NaVS2 (C2/m), +4.5% biaxial strain in the (001) plane; PBEsol; cell volume per atom: 17.9 Å^3/atom; vs observed: unstrained NaVS2 (R3m): volume = 16.98 Å³/atom (diffraction)
InAlN2 (Pmc21), +0.8% biaxial strain in the (001) plane; LDA; energy difference ΔE with respect to the unstrained lattice: 1.703 meV atom⁻¹; mean biaxial stress (tension positive): 2.717 GPa
Ag2CuSn (Pmm2); PBE (remark: doubtful: it includes the strain energy of another functional's geometry); E_form: 0.04 eV/atom
Bi₂Te₃ (bismuth telluride), sheet; r2SCAN; electron effective mass m*: 0.11 m0
TaMoC2 (P4/mmm); PET-MAD-S 1.6 (machine-learned potential); cell volume per atom: 10.7 Å^3/atom
Cu₂O₃Sr (Cmmm, #65); RPBE; density of states within about 0.2 eV of the Fermi energy: 0.336 states/eV per atom
1T-niobium diselenide (P-3m1, #164); PBE+D3(BJ); lowest zone-center optical phonon frequency (negative if imaginary): 149.8 cm⁻¹
AlInN₃Sc (C2/m, #12); PBE+D2 (remark: doubtful: it includes the strain energy of another functional's geometry); E_form: -0.93 eV/atom
Cu₂LuTl (Fm-3m, #225); vdW-DF-cx; density of states within about 0.2 eV of the Fermi energy: 0.306 states/eV per atom; mean Fermi speed: 7.985 10⁵ m/s; G_VRH: 45.15 GPa; isotropic Young's modulus in the Voigt–Reuss–Hill (VRH) scheme: 118.8 GPa; elastic constant C11: 139.0 GPa; elastic constant C12: 91.40 GPa
B33 ZrNi (Cmcm); r2SCAN; lattice parameter a: 3.270 Å; unit cell dimension b: 10.00 Å; lattice parameter c: 4.044 Å; ρ_calc: 7.528 g/cm³; nearest-neighbor distance averaged over all atoms: 2.638 Å; shortest Ni nearest-neighbour distance: 2.618 Å; vs observed: a = 3.268, c = 4.101 Å (on the paper's own axes)
Al₂FeLa₃O₉ (P4/mmm, #123), P = 8 GPa; PBE (remark: doubtful: the k-mesh, or the interpolation on it, may be too coarse); net magnetic moment μ: 0.16 Bohr magnetons per atom
Ge₂SiSn (Pmm2, #25); LDA; E_form: 0.24 eV/atom
LaLuO₃ (lanthanum lutetium oxide) (P2₁/m, #11), -1.2% isotropic strain within the (100) plane; PET-OMat-S+D3(BJ) (machine-learned potential); cell volume per atom: 14.1 Å^3/atom
CNZr₂ (R-3m, #166); PBE; cell volume per atom: 12.6 Å^3/atom
wurtzite GaAs (P63mc); PET-OMAD-S (machine-learned potential); lowest zone-center optical phonon frequency (negative if imaginary): 51.49 cm⁻¹
Mg₅O₇Zn₂ (C2/m, #12), [010] axis strained by +4.5%, remaining dimensions unchanged; r²SCAN+D4; directionally averaged hole effective mass (harmonic mean): 2.157 m0
Se₄TaV (P-6m2, #187); LDA (VWN); net magnetic moment μ: 0.12 Bohr magnetons per atom
H₂TiZr (Pm, #6), -1.5% isotropic strain within the (001) plane; PBE; maximum first-shell Zr–neighbour separation r_max: 2.046 Å; out-of-plane strain normal to (001): 1.327 %
NbN (I41md); SCAN; cell volume per atom: 10.8 Å^3/atom; vs observed: NbN (Fm-3m): volume = 10.47 Å³/atom (diffraction)
GeSn (P6₃/mmc, #194); GFN1-xTB (tight binding); cell volume per atom: 21.3 Å^3/atom
BaPt₂S₃ (P4₁2₁2, #92); PBE; cell volume per atom: 24.5 Å^3/atom; vs observed: volume = 23.55 Å³/atom (diffraction)
TiS (P63/mmc), +2.25% biaxial strain in the (0001) plane; PBEsol; density of states within about 0.2 eV of the Fermi energy: 0.694 states/eV per atom; mean Fermi speed: 2.775 10⁵ m/s; energy difference ΔE with respect to the unstrained lattice: 10.05 meV atom⁻¹; mean biaxial stress (tension positive): 4.982 GPa
In2AlPSb2 (I-4m2); LDA; E_form: -0.15 eV/atom
Mo₄N₆RuZr (P3m1, #156), same cell size and shape as HfZrMo₄N₆; PBE; nearest-neighbor distance averaged over all atoms: 2.166 Å; average nearest-neighbor distance at the 6-coordinate Ru site: 2.204 Å
SrRuO₃ (SRO) (Imma, #74); PBE; lattice parameter a: 5.567 Å; unit cell dimension b: 7.877 Å; lattice parameter c: 5.661 Å; ρ_calc: 6.333 g/cm³; nearest-neighbor distance averaged over all atoms: 2.100 Å; vs observed: SrRuO3 (orthorhombic perovskite, Pnma): density = 6518 kg/m³
B2 RuSc, uniaxial strain ε = -2.4% along [001]; PBE; density of states within about 0.2 eV of the Fermi energy: 0.944 states/eV per atom; mean Fermi speed: 5.003 10⁵ m/s; energy difference ΔE with respect to the unstrained lattice: 6.179 meV atom⁻¹; uniaxial stress (+ tensile, − compressive): -4.991 GPa
KCrS₂ (potassium chromium disulfide) (R-3m, #166), AFM, alternating (0001) planes; PBE; net magnetic moment μ: 0.00 Bohr magnetons per atom
W2Mo2Se7Te (P3m1); HSE06; computed band gap: 1.10 eV
ScAlO₃ (scandium aluminate) (R32, #155), same cell size and shape as InAlO₃; PBEsol; computed band gap: 4.14 eV
S₃Se₃Te₂Zn₈ (P3m1, #156); PET-OMat-S (machine-learned potential); cell volume per atom: 23.7 Å^3/atom
BePS₄Y₃ (P-43m, #215), -1.5% isotropic strain within the (001) plane; PET-MAD-S 1.6 (machine-learned potential); energy difference ΔE with respect to the unstrained lattice: 2.690 meV atom⁻¹; mean biaxial stress (tension positive): -1.305 GPa
Cd₃Se₂SnTe₂ (Pm, #6); LDA (remark: doubtful: it includes the strain energy of another functional's geometry); E_form: -0.31 eV/atom